Measurements on V2O3 (R-3c) find an ordered moment of 1.2 μB (for V). Calculations on corundum-type V₂O₃ [R3̄c] with DFT (r2SCAN) yield a density of states within about 0.2 eV of the Fermi energy of 0.507 states/eV per atom, a DOS spin polarization near EF of 100 % and a largest local spin magnetic moment μ_spin of 1.903 μB. With MACE-MPA-0 (machine-learned potential), we obtain for ZrNi₂Si₅ [I4/mmm] a softest optical mode frequency at q = 0 (negative if unstable) of -36.08 1/cm. With PET-OMAD-S (machine-learned potential), we obtain for CdAs₂ [I4₁22] a cell volume per atom of 25 Å³ per atom. With DFT-PBEsol, we obtain for MgCd₂S₃ [P3m1] a conduction-band effective mass of 0.16 m0. With vdW-DF2, we obtain for ordered Sn₀.₁₂₅Si₀.₈₇₅ [R3̄m] (in the unit cell of GeSi₇) a density of states within about 0.4 eV of the Fermi energy of 0.155 states/eV per atom. Calculations on Ti₂Co₃Rh₃ [R3̄m] with DFT (r2SCAN) yield a cell volume per atom of 13 Å³ per atom. Calculations on MoF6 [P-31m] (on the lattice of ReF6) with rev-vdW-DF2 yield a computed band gap of 4.0 eV. Calculations on RbCoGaF₆ [P3̄1c] with WC yield a net magnetization of 0.3 μB per atom. In the lab, CaSi2O5 (P-1) shows a formation enthalpy of -2483 kJ/mol (by high-temperature oxide melt calorimetry). With SevenNet-l3i5 (machine-learned potential), we obtain for titanite-type CaSi₂O₅ an enthalpy of formation of -2.8 eV/atom. With hybrid DFT (HSE06), we obtain for Pt₂ZnSi₂ [C2/m] (remark: without LO-TO splitting) a highest optical phonon frequency at Γ of 451 1/cm. With DFT (r2SCAN), we obtain for Y₂TaNbO₈ [Pnc2] (at p = 12 GPa) (remark: doubtful) a hole conductivity effective mass (directional harmonic mean) of 3.715 m0. With hybrid DFT (HSE06), we obtain for Hf₅Mn₄Co [P4/mmm] (in the unit cell of Hf₅Ru₄Co) a net magnetization of 0.8 μB per atom. Calculations on Ga₄As₃Bi [Amm2] (Imm2 ordering) with DFT (r2SCAN) yield a ρ_calc of 5.936 g/cm^3, an avg. NN distance rNN of 2.491 Å, a lattice constant a of 4.122 Å, a b lattice parameter of 8.265 Å and a c of 11.71 Å. Calculations on Mn₂Ir [C2/m] with DFT (r2SCAN) yield a density of states within about 0.2 eV of the Fermi energy of 0.960 states/eV per atom. With hybrid DFT (HSE06), we obtain for Sc2MnZrO6 [R3] a computed band gap of 4.3 eV. Calculations on Pb2HgZn2Te5 [R3m] with AK13 (remark: doubtful) yield a conduction-band effective mass of 0.29 m0.